DFT results

Task: estimate the r2SCAN meta-GGA result for beryllium telluride (space group P42/mnm).
Answer: crystallographic density D_x 4.77 g/cm^3, energy relative to competing phases 70 meV/atom and atomization energy per atom 3.43 eV per atom
In experiments on BeTe (F-43m), the density is 5.09 g/cm³ and the cohesive energy is 661 kJ/mol (heats of formation).

Task: estimate the HSE06 hybrid DFT result for cuprous aluminum tetrachloride (space group Pmn21).
Answer: calculated E_g^dir 4.63 eV
In the lab, CuAlCl4 (P-42c) shows an optical gap of 4.39 eV (powder, diffuse reflectance).

Q: What does r2SCAN+rVV10 give for KHg(CN)2I (space group Cmcm)?
A: The average volume per atom is 23.9 Å^3/atom.

Q: What does r2SCAN meta-GGA give for Ba2TaMoO6 (space group P42/mmc)?
A: The average volume per atom is 13.7 Å^3/atom.

Task: estimate the r2SCAN meta-GGA result for NiSeTe (space group P3m1).
Answer: E_form -0.27 eV per atom

Task: estimate the r2SCAN meta-GGA result for VCu4Al (space group F-43m).
Answer: E_form -0.02 eV per atom

Task: estimate the rev-vdW-DF2 result for C6IRb2 (space group P-3m1).
Answer: average volume per atom 19.2 Å^3/atom

Task: estimate the r2SCAN+rVV10 result for cobalt(II) fluoride (space group P-3m1).
Answer: net spin moment 0.50 μB/atom

Task: estimate the r2SCAN meta-GGA result for Cu3AuZn4 (space group Im-3m).
Answer: E_form -0.10 eV per atom

Task: estimate the r2SCAN+rVV10 result for Ba2O6SrW (space group C2/m).
Answer: average volume per atom 15.7 Å^3/atom

Task: estimate the r2SCAN meta-GGA result for Gd2Ge2Pb (space group P4/mbm).
Answer: crystallographic density D_x 9.06 g/cm^3, energy relative to competing phases -1 meV/atom, atomization energy per atom 4.46 eV per atom and electronic density of states at the Fermi level N(E_F) 0.33 per eV per atom

Q: What does r2SCAN meta-GGA give for BaSbCl (space group P4/nmm)?
A: The E_form is -1.91 eV per atom.